DFT results

formula; symmetry; case; measured; method; remark; computed direct gap Eg,dir [eV]
Pb3HgSe3Te; R3m; -; -; DFT-LDA; -; 0.524
Cd4SrO5; I4/m; -; -; GW (G₀W₀@r2SCAN); -; 1.948
Pb3SnO6; R-3; +1% uniaxial strain along [11-20]; -; DFT-LDA; -; 1.407
wurtzite MgSe; P63mc; biaxially strained by -1.5% in the (10-10) plane; unstrained MgSe (zinc blende, F-43m): band gap 4.05 eV (300 K); MN12-SX; -; 3.721
Ba2SH2; P-3m1; at a pressure of 1.5 GPa; -; DFT-LDA; -; 1.947
Zr4Se7S; Cm; -; -; r2SCAN meta-GGA; -; 0.789
CsLiSnBr4Cl2; C2; biaxially strained by -1% in the (001) plane; -; GGA-PBEsol; -; 2.241
Cd4HgTe5; I-4; -; Cd4HgTe5 (alloy, F-43m): band gap 1.05 eV (300 K, optical transmission); r2SCAN0; -; 1.994
MgY2O4; Fd-3m; -; -; GGA-PBEsol; -; 3.817
SrCoO6Br; P312; -; -; LDA+U; -; 1.529
GaTe; R-3m; using the GaSe cell parameters; GaTe (P63/mmc): smallest direct gap 1.45 eV (film, optical transmission); HSE06+D3; -; 2.777
Cl; Fmmm; at a pressure of 2 GPa; -; r2SCAN+D3(BJ); doubtful; 1.027